Calculated properties

According to PET-OMAD-S (machine-learned potential), the (110) surface plane of LiCdPtSn (F$\bar{4}$3m) (film thickness 4.6 Å) has a surface energy σ of 0.76 J/m^2.

At the PW91 level, the (11-20) surface of Pb2SSe (R-3m) (4.2 Å film) shows a computed energy gap of 1.66 eV. In experiments on bulk PbS0.5Se0.5 (alloy, Fm-3m), the band gap is 0.33 eV (300 K).

According to HSE, I$_{Br}$ in AgNaBr$_2$ (R$\bar{3}$m) (substitution level 1/14) has a computed largest energy gap near the Fermi level of 3.514 eV and a computed HOMO-LUMO energy gap ΔE$_{HL}$ of 3.514 eV.

At the HSE06@PBE level, a (100) slab of HfO$_2$ (approximately 9 Å thick, with Sn on the outermost Hf sites) shows a computed energy gap of 1.93 eV.

At the LAK level, Nb substituting for Ti in HfTiB4 (P6/mmm) (1 in 4) (remark: doubtful: it includes the strain energy of another functional's geometry) shows an energy of substitution of 0.99 eV.

At the PET-OMat-S (machine-learned potential) level, the (11$\bar{2}$0) surface plane of HgSiN$_2$ (P3m1) (film thickness 4.7 Å) (remark: doubtful: the cells may differ in a second way, such as a distortion that only some of them made, so their differences needn't come from the stated change) shows a surface energy σ of 0.02 J/m^2.

According to revPBE+D3(BJ), C substituting for N (site 2 of 8) in Ge5SiN8 (Pm) (1 in 16) has a total magnetization of the cell of 1 μ_B and a largest single-site spin moment (m$_{max}$) of 0.582 μ_B.

According to LDA, a sheet of GeS2 (P42/nmc) (1 layer) has an electron affinity of 4.50 eV.

According to Buckingham (force field), the (001) surface plane of TiO$_2$ (Pnma) (film thickness 13.5 Å) has a surface energy σ of 0.74 J/m^2. Measurements on TiO2 (rutile, P42/mnm) find a mean surface energy of 2.2 J/m² (anhydrous surface).

According to r²SCAN, CuAu-type NaBi has a computed energy gap of 0.00 eV. Experiment gives it a band gap of 0 eV (a metal, no gap).

At the LAK level, Zn$_{In}^{0}$ in ZnIn$_2$S$_4$ (I4$_1$/amd) (28-atom host supercell) shows a total magnetization of the cell of 1 μ_B and a largest single-site spin moment (m$_{max}$) of 0.090 μ_B.

According to GGA-PBEsol, a neutral Se vacancy (site 1 of 5) in a sheet of Sn3SSe5 (27-atom cell) (remark: doubtful) has an electron affinity of 5.07 eV.

According to GGA-PBEsol, the (100) surface plane of AlCu (C2/m) (film thickness 11.3 Å) has a computed energy gap of 0.00 eV. Experimentally, bulk AlCu (body-centered orthorhombic) has a band gap of 0 eV (metallic, no gap).

At the LDA level, As$_{Ge}$ (site 3 of 4) in ordered Si$_{0.5}$Ge$_{0.5}$ (Pmm2) (substitution level 1/12) shows a computed largest energy gap near the Fermi level of 0.364 eV and a computed HOMO-LUMO energy gap ΔE$_{HL}$ of 0.000 eV. In the lab, Si0.5Ge0.5 (alloy, amorphous) shows an optical gap of 1.43 eV (film, hydrogenated a-Si,Ge:H, about 50 at.% Ge, magnetron sputtered, Tauc plot).

At the LDA level, Cl$_{Te}$ (next to 3 Mn) in MnBi$_2$Te$_4$ (R$\bar{3}$m) (substitution level 1/16) (remark: doubtful: the moment doesn't fit the electron count, so bands are partly filled on this k-mesh) shows a total magnetization of the cell of 19.51 μ_B and a largest single-site spin moment (m$_{max}$) of 4.108 μ_B.

At the GGA-PBEsol level, a (001) film of WMo (about 13 Å thick ({110} on the underlying cubic axes), with Nb for the outermost Mo) (remark: doubtful: the result may have an error that comes from the set-up or the analysis) shows a substituent–host nearest-neighbor distance in the film of 2.726 Å.

At the GGA-PBE level, Hg$_{Al}$ (site 2 of 3) in In$_2$GaAl$_3$N$_6$ (P3m1) (substitution level 1/9) shows a unit-cell parameter a of 3.303 Å, a length of lattice vector c of 16.38 Å, a mean dopant–neighbour distance over the 4 closest atoms of 2.292 Å and a relative variation of the volume per atom of 2.717 %.

At the HSE06@PBE level, the (001) surface of Ir2SbAsS2 (P21) (17.7 Å film) shows a VBM depth below vacuum of 5.39 eV.

According to GGA-PBE, Al substituting for Sn (site 3 of 4) in Sn4SiGeN8 (Pm) (25% Al) (remark: doubtful) has a total magnetization of the cell of 0.485 μ_B and a largest single-site spin moment (m$_{max}$) of 0.085 μ_B.

According to MACE-MPA-0 (machine-learned potential), GaInO$_3$ (R$\bar{3}$) has a V/N of 11.5 Å³/atom. Measurements on GaInO3 (P63/mmc) find a volume of 11.42 Å³/atom (diffraction).

At the GGA-PBE level, CuAu-I-type GaSb$_{0.5}$As$_{0.5}$ shows an isotropic shear modulus μ (Hill approximation) of 32.46 GPa, a Hill-averaged Young's modulus of 80.42 GPa, a formation energy referenced to the F$\bar{4}$3m phases of GaSb and GaAs of 30.54 meV/atom, an isotropic Poisson ratio (VRH) of 0.239, a polycrystalline longitudinal sound velocity of 4.263 km s⁻¹ and a polycrystalline transverse sound velocity of 2.498 km s⁻¹.

According to GGA-PBEsol, V$_{Ba}^{0}$ in Ba$_2$TiSnO$_6$ (Amm2) (30-atom cell, chemical potentials of the pure elements) has a ΔE$_f$ of 9.04 eV.

According to r²SCAN+D4, Ga$_2$NP (P3m1) has a V/N of 15.4 Å³/atom.

At the LDA level, a (001) slab of CoPd (approx. thickness: 9 Å, orientation: {311} (parent cubic basis), substitution: Pt for outermost Pd) shows a net magnetic moment μ of 1.13 Bohr magnetons per atom.